First-principles data

formula	symmetry	functional	result	measured
Al2SiTe6	C2/c	HSE06	theoretical min. direct gap 2.02 eV; theoretical band gap with SOC 1.88 eV; theoretical E$_g$^dir (with SOC) 1.94 eV	-
Ca$_3$SiO$_4$Cl$_2$	P2$_1$/c	HSE06	theoretical min. direct gap 6.08 eV; theoretical band gap with SOC 6.08 eV	-
C$_{12}$H$_{15}$NO$_4$S	P-1	HSE06	theoretical min. direct gap 4.36 eV; theoretical band gap with SOC 4.27 eV	-
C28H24O4S4	P-1	HSE06	theoretical min. direct gap 3.92 eV; theoretical band gap with SOC 3.90 eV	-
C28H28Br2Cd2N4O10	P-1	HSE06	theoretical min. direct gap 3.93 eV; theoretical band gap with SOC 3.91 eV	-
Bi$_4$SiTe$_7$	P-3m1	HSE06	theoretical min. direct gap 0.92 eV; theoretical band gap with SOC 0.00 eV	-
Ca$_2$MnZrO$_6$	P2$_1$/c	HSE06	theoretical min. direct gap 3.67 eV	-
hexagonal yttrium indium oxide	P6$_3$cm	HSE06	theoretical min. direct gap 3.87 eV; theoretical band gap with SOC 3.57 eV	band gap 3.8 eV (powder, diffuse reflectance edge)
Ba$_2$LuCrO$_6$	Fm-3m	r2SCAN+U	theoretical min. direct gap 0.63 eV	-
Na$_3$Bi$_2$ScTe$_6$	C2/m	HSE06	theoretical min. direct gap 2.27 eV; theoretical band gap with SOC 1.24 eV; theoretical E$_g$^dir (with SOC) 1.53 eV	-
Gd$_2$HfS$_5$	Pnma	HSE06	theoretical min. direct gap 1.96 eV; theoretical band gap with SOC 1.94 eV	-
hibonite (CA6)	-	GW (G0W0@r2SCAN)	theoretical min. direct gap 7.78 eV; Z(VBM) 0.81; Z$_{CBM}$ 0.86	-